Calculated properties

Calculations on SrCoSn3 (space group I4mm) with r2SCAN yield a volume per atom of 24.2 A^3/atom.

With r2SCAN, we obtain for BaSrSi4 (space group P-3m1) (no spin) a volume per atom of 24.5 A^3/atom.

Calculations on Bi2InS4Cl (space group C2/m) with r²SCAN+rVV10 yield a volume per atom of 24.9 A^3/atom.

With rev-vdW-DF2, we obtain for TlSnF3 (space group Cc) a volume per atom of 19.9 A^3/atom.

In experiments on Hf3P2 (Pnma), the volume is 17.84 Å³/atom (293 K, diffraction). Calculations on Hf3P2 (space group P-3m1) with r2SCAN yield a volume per atom of 19.2 A^3/atom.

With r²SCAN+rVV10, we obtain for RbCu2I3 (space group Cmcm) a volume per atom of 33.1 A^3/atom.

With r²SCAN+rVV10, we obtain for Rb2MgGeSe4 (space group C2) a volume per atom of 31.7 A^3/atom.

With r2SCAN, we obtain for LaGeSbO6 (space group P312) a volume per atom of 13.3 A^3/atom.

With r2SCAN, we obtain for Ti2MoGa (space group Fm-3m) a volume per atom of 15.6 A^3/atom.

In experiments on SrCuN (Pnma), the volume is 17.92 Å³/atom (diffraction). With r²SCAN+rVV10, we obtain for SrCuN (space group P42/mmc) a volume per atom of 17.1 A^3/atom.

With r2SCAN, we obtain for Pd5TlSe (space group P4/mmm) a volume per atom of 16.9 A^3/atom.

Calculations on ordered ScMg1.5Cd1.5 (space group P-4m2) with r2SCAN yield a volume per atom of 21.2 A^3/atom.